DFT results

Formula; Space group; System; Theory; Remark; Result; lab value
In4AlP2Sb3; Imm2; -0.5% biaxial strain in the (001) plane; r2SCAN; -; atomic volume 30 Å3/atom; -
rhombohedral AuCs5Sb2; R-3m, no. 166; -; MACE-MPA-0 (machine-learned potential); -; E_form -0.5 eV atom⁻¹; -
rhombohedral Au3Co3Sn2; R3m, no. 160; -; PET-OMat-S (machine-learned potential); -; E_form 0.1 eV atom⁻¹; -
ScInSe2Te; -; sheet; PBE; doubtful; valence band maximum below the vacuum level 5.0 eV; -
monoclinic ordered TiTa0.5Nb0.5N2; P2/m, no. 10; at 8 GPa; PBE; -; "longest Nb bond length in the first coordination shell 2.194 Å; relative change in volume ΔV/V0 -2.525 %"; -
orthorhombic ordered In0.5Al0.5P0.5As0.5; Pmm2, no. 25; +4.5% shear strain between [100] and [001]; PBEsol+D3(BJ); -; calculated energy gap 0.9 eV; -
tetragonal Cd2HfO6Sn; P4/m, no. 83; -; MACE-MPA-0 (machine-learned potential); -; compression modulus 170 GPa; -
HfMoSi; Pnma; +1.12% shear strain between [100] and [010]; PBEsol; -; "DOS within ~0.4 eV of EF 0.438 states/eV per atom; E_strain 0.913 meV per atom; shearing stress 1.622 GPa"; -
orthorhombic Ag2In; Amm2, no. 38; -; SCAN; -; DOS within ~0.2 eV of EF 0.287 states/eV per atom; -
orthorhombic Cu2KNbSe4; Ama2, no. 40; at 1 GPa; PW91; doubtful; reciprocal of the direction-averaged inverse hole effective mass 1.019 m_0; -
rhombohedral AgCrSe2; R3m, no. 160; -0.5% biaxial strain in the (0001) plane; PBE0; -; magnetization M 0.8 μB/atom; unstrained AgCrSe2 (hexagonal delafossite-type, polar R3m): saturation moment per atom 0.7 μB (single crystal, in a saturating field, pulsed-field magnetization)
orthorhombic FeGeSi; Cmmm, no. 65; -; r2SCAN; -; "DOS within ~0.4 eV of EF 0.335 states/eV per atom; DOS spin polarization near EF -13.86 %; maximum atom-resolved spin moment 1.484 μB"; -